Simulation summary

[PBEsol] Bh-ordered CoPt: density of states within about 0.2 eV of the Fermi level = 0.971 states/eV per atom, mean Fermi velocity = 3.762 10⁵ m/s, spin polarisation near the Fermi level = -62.38 %, largest spin moment on one atom = 1.928 μB; vs measured: CoPt (P4/mmm): ordered moment = 1.7 μB (for Co, on a powder)